formula, space group, system, measured, functional, result
ScInAlN3, C2/c, -, -, PET-OMAD-S (machine-learned potential), average volume per atom 11 Å3/atom
AuCu2AsS4, P-42m, -, -, PW91, formation energy -0.1 eV per atom
WMoSe4, P-6m2, ε_biax = +1.5% in the (0001) plane, -, PBE+D3(BJ), lattice parameter a 3.325 Å; cell length c 12.67 Å; density 8.153 g cm⁻³; average distance from each atom to its closest neighbor 2.539 Å; shortest W nearest-neighbour distance 2.543 Å; maximum first-shell bond length around tungsten 2.543 Å
AgAl, P-6m2, ε_biax = +1.6% in the (0001) plane, unstrained AgAl (R-3m): volume 17.18 Å³/atom (diffraction), r2SCAN+D3(BJ), average volume per atom 16 Å3/atom